Calculated properties

Formula, Space group, Method, Average volume per atom [A^3/atom], observed
tetragonal LuTe₄, "P4/nmm, tetragonal", r2SCAN+rVV10, 30.2, -
Pb2(CN2)S, C2/m, r2SCAN+rVV10, 19.1, -
monoclinic BKS₃Tl₂, "Cm, monoclinic", DFT-r2SCAN, 27.0, -
LaScSb, I4/mmm, r2SCAN+rVV10, 28.6, -
triclinic AsO₆Sb₃, "P1̄, triclinic", r2SCAN+rVV10, 17.1, -
cubic BrCl₂K, "Pa3̄, cubic", r2SCAN+rVV10, 29.2, -
orthorhombic Ca₃NP, "Pnma, orthorhombic", r2SCAN+rVV10, 20.6, Ca3NP (Pm-3m): volume = 21.16 Å³/atom (diffraction)
hexagonal I₂LiTl, "P6₃/mmc, hexagonal", r2SCAN+rVV10, 33.6, -
orthorhombic cadmium(II) sulfate, "Cmcm, orthorhombic", r2SCAN+D4, 12.9, CdSO4 (Pmn21): volume = 12.12 Å³/atom (diffraction)
NaLi3O, R3m, DFT-r2SCAN, 16.4, -
orthorhombic AgBi₂K₄Sn, "Pma2, orthorhombic", r2SCAN+rVV10, 36.6, -
Nb12SnGeSb2, Fm-3, DFT-r2SCAN, 18.1, -
cubic NbO₃Pb, "Pm3̄m, cubic", DFT-r2SCAN, 13.4, -
orthorhombic Ac₂CdO₄, "Cmce, orthorhombic", DFT-r2SCAN, 17.0, -
YAlGe, P-6m2, DFT-r2SCAN, 20.7, YAlGe (Cmcm): volume = 20.31 Å³/atom (diffraction)
tetragonal Ga₅Mg₃, "P4/mmm, tetragonal", DFT-r2SCAN, 18.2, -
ErGeNbO6, P312, DFT-r2SCAN, 11.9, -
orthorhombic Na₄P₂Se₆, "Cmce, orthorhombic", r2SCAN+rVV10, 25.5, -
rhombohedral barium titanium oxide, -, DFT (LDA), 12.3, volume = 12.84 Å³/atom (diffraction)
cubic RuSc₂Zn, "Fm3̄m, cubic", DFT-r2SCAN, 17.2, -
Ba2SbI, R-3m, r2SCAN+rVV10, 45.2, -
HfBe4Zn, P-6m2, DFT-PBE, 11.3, -
rhombohedral N₃Nb₂, "R3̄c, rhombohedral", DFT-r2SCAN, 11.6, -
rhombohedral CoFe₄MnSi₂, "R3m, rhombohedral", DFT-r2SCAN, 11.1, -
tetragonal BeC₂N₂, "P4₂nm, tetragonal", optB86b-vdW, 15.3, -
rhombohedral KNi₂S₃, "R3̄m, rhombohedral", DFT-r2SCAN, 20.2, -
cubic Be₂CuIr, "Fm3̄m, cubic", DFT-PBEsol, 10.1, -
orthorhombic BBeZr, "Imma, orthorhombic", r2SCAN+rVV10, 11.7, -
trigonal BeCu₂Li₃, "P3̄m1, trigonal", DFT-r2SCAN, 12.2, -
monoclinic RbS₂Sb, "C2/c, monoclinic", DFT-r2SCAN, 33.1, RbS2Sb (P1): volume = 29.52 Å³/atom (diffraction)
monoclinic As₁₄Sr₃, "P2₁/c, monoclinic", r2SCAN+rVV10, 26.0, -
monoclinic SeTe₂Zr, "P2₁/m, monoclinic", r2SCAN+D4, 28.4, -